DFT-PBEsol gives tetragonal Ag<sub>2</sub>HgGeTe<sub>4</sub> (I-42m) an elastic constant C44 of 20.53 GPa, a Poisson's ratio (Hill average) of 0.367, a longitudinal speed of sound in a polycrystal of 3.143 km/s, a transverse speed of sound in a polycrystal of 1.442 km/s and an elastic Debye temperature of 153.6 K.
B3PW91 predicts that tetragonal B<sub>2</sub>PSb (P-4m2) has a computed smallest direct gap of 1.781 eV.
PET-MAD-S 1.6 (machine-learned potential) predicts that LiCaN (P42/mmc) has an elastic constant C44 of 35.41 GPa, a Poisson's ratio (Hill average) of 0.246, a longitudinal speed of sound in a polycrystal of 7.456 km/s, a transverse speed of sound in a polycrystal of 4.328 km/s and an elastic Debye temperature of 575.6 K.
DFT-r2SCAN gives trigonal CaAl<sub>2</sub>Si<sub>2</sub>O<sub>8</sub> (P-3) a volume of 12.8 Å³ per atom. Experiment gives CaAl2Si2O8 (P-1) a volume of 12.86 Å³/atom (diffraction).
DFT-HSE06 predicts that tetragonal Ni<sub>2</sub>CuAl (P4/mmm) has an elastic Debye temperature of 476.5 K.
DFT-r2SCAN gives tetragonal ScHfSb (P4/nmm) an energy of formation of -0.77 eV per atom.
DFT-PBEsol gives Al2NP (Pmn21) (-1.5% biaxial strain in the (001) plane) a volume of 14.3 Å³ per atom.
DFT-r2SCAN predicts that monoclinic MgLi<sub>2</sub>SiSSe<sub>3</sub> (Cm) has an energy of formation of -1.18 eV per atom.
MACE-MPA-0 (machine-learned potential) gives orthorhombic MgCuZn<sub>2</sub> (Cmmm) a shear modulus (Hill average) of 31.01 GPa, a Young's modulus (Hill average) of 80.86 GPa, a Poisson's ratio (Hill average) of 0.304, a longitudinal speed of sound in a polycrystal of 4.261 km/s, a transverse speed of sound in a polycrystal of 2.262 km/s and an elastic Debye temperature of 305.4 K.
r²SCAN+D3(BJ) gives monoclinic Y<sub>4</sub>O<sub>4</sub>IBr<sub>3</sub> (Cm) a hole mass (harmonic mean over directions) of 0.768 m_e, a highest zone-centre vibration of the computed cell of 522.2 cm⁻¹ and an energy of mixing from YOBr and YOI in the R-3m structure of 0.253 meV/atom.
DFT-PBEsol predicts that Ta<sub>2</sub>AlC MAX phase (P6<sub>3</sub>/mmc) (-2.4% (10-10) biaxial strain) (remark: without LO-TO splitting) has a top optical phonon of 718 cm⁻¹.
DFT-PBEsol gives triclinic SnSi<sub>5</sub>C<sub>6</sub> (P1) an energy of formation of 0.36 eV per atom.
HLE17 predicts that trigonal Mg<sub>2</sub>In<sub>2</sub>S<sub>3</sub>Te<sub>2</sub> (P-3m1) has a hole mass (harmonic mean over directions) of 0.355 m_e.
DFT (LDA) gives rhombohedral MgLu<sub>2</sub>SnO<sub>6</sub> (R-3) (using the MgLa<sub>2</sub>SnO<sub>6</sub> cell parameters) a lowest optical phonon at the zone centre (negative if imaginary) of 119.0 cm⁻¹, a mean electronic relative permittivity of 4.178, a long-wavelength refractive index (mean over directions) of 2.044 and a birefringence (extraordinary less ordinary index) of -0.038.
DFT-HSE06 predicts that rhombohedral Si<sub>3</sub>C (R3m) has a density of states within about 0.2 eV of the Fermi level of 0.126 states/eV per atom.
DFT-PBEsol predicts that tetragonal YNiHgSi<sub>2</sub> (I-4m2) has a volume of 16.9 Å³ per atom.
BEEF-vdW predicts that tetragonal La<sub>2</sub>Y<sub>2</sub>O (P4/mmm) (remark: doubtful: the cell and its end members may not have kept one structure) has an energy of mixing from La4O and Y4O in the Pm-3m structure of -43.99 meV/atom.
DFT (LDA) predicts that tetragonal HfTaAu (P4/nmm) has a volume of 17.8 Å³ per atom.
DFT-HSE06 gives tetragonal BaLaS<sub>2</sub>F (P4/nmm) (-1% (100) biaxial strain) a lattice constant c of 14.54 Å, a density of 4.631 g/cm³, a mean distance to the nearest neighbour of 2.679 Å, a shortest distance from La to its first shell of neighbours of 2.582 Å, a longest distance from La to its first shell of neighbours of 2.582 Å and a strain normal to the (100) plane of 0.705 %.
DFT-HSE06 predicts that tetragonal InLa<sub>2</sub>Zn<sub>3</sub>Al<sub>4</sub> (P-4m2) has a volume of 20.9 Å³ per atom.
DFT-PBEsol predicts that monoclinic Y<sub>4</sub>InGaN<sub>6</sub> (P2/m) (remark: without LO-TO splitting) has a top optical phonon of 582 cm⁻¹.
DFT-PBEsol predicts that orthorhombic HgZn<sub>2</sub>SeTe<sub>2</sub> (Imm2) has an energy of formation of -0.37 eV per atom.
DFT-r2SCAN predicts that tetragonal NaMnSb (P4/nmm) (-1.5% [100] uniaxial strain) has a computed band gap of 1.06 eV.
DFT-PBEsol predicts that rhombohedral Mg<sub>2</sub>Cd<sub>3</sub>Se<sub>5</sub> (R-3m) (applied [1-100]–[11-20] shear of +5.4%) (remark: without LO-TO splitting) has a top optical phonon of 296 cm⁻¹.
DFT-r2SCAN predicts that Y2O2Te (I4/mmm) (+1.6% biaxial strain in the (110) plane, other dimensions held) has an energy relative to the unstrained cell of 5.610 meV/atom and a mean in-plane stress, positive in tension of 3.007 GPa.
DFT-PBEsol gives monoclinic Zr<sub>2</sub>CoSi<sub>2</sub> (C2/m) (-3% [100] uniaxial strain) a volume of 15.4 Å³ per atom.
rSCAN gives CsLiHfBr4Cl2 (C2) a computed smallest direct gap of 3.940 eV.
HSE03 predicts that wurtzite AlAs (P6<sub>3</sub>mc) (pressurized to 2 GPa) has a computed smallest direct gap of 2.438 eV. Experimentally, AlAs (F-43m) at ambient pressure has a smallest direct gap of 3.13 eV.
GLLB-SC gives triclinic Li<sub>2</sub>CaMgBr<sub>4</sub>Cl<sub>2</sub> (P1) (uniaxial ε_[010] = +2%, ε<sub>⊥</sub> = 0) a computed band gap of 7.97 eV.
TM gives hexagonal Y<sub>2</sub>ScAl<sub>6</sub> (P6/mmm) a volume of 19.7 Å³ per atom.
r²SCAN+D3(BJ)-ATM predicts that tetragonal HfGeO<sub>4</sub> (I4<sub>1</sub>/amd) has an energy of formation of -2.84 eV per atom.
DSH gives tetragonal SnSiS<sub>4</sub> (I-4) a computed band gap of 4.09 eV.